Computed values

Formula & Symmetry & Method & Result & expt. \\
\hline
CaY$_2$Te$_2$Se$_2$ & #10 & DFT-r2SCAN & ΔE$_f$ -1.98 eV atom⁻¹ & - \\
NiMnIn2O6 & P21/c & r²SCAN+U & largest local moment 2.74 μ_B; saturation magnetisation μ_0M_s 0.56 T; ferromagnetic stabilization energy relative to the lowest competing magnetic order 9 meV per magnetic atom & ordered moment 3 μB (for Mn, 1.5 K, neutron powder diffraction) \\
Cu$_2$GaBS$_4$ & #121 & DFT-HSE06 & computed E$_g$^dir 1.90 eV; computed SOC-corrected band gap 1.89 eV & - \\
InRuO$_4$ & #13 & DFT-r2SCAN & theoretical density 6.65 g/cm³; energy above the convex hull of competing phases -2 meV/atom; cohesive energy per atom 4.72 eV atom⁻¹ & - \\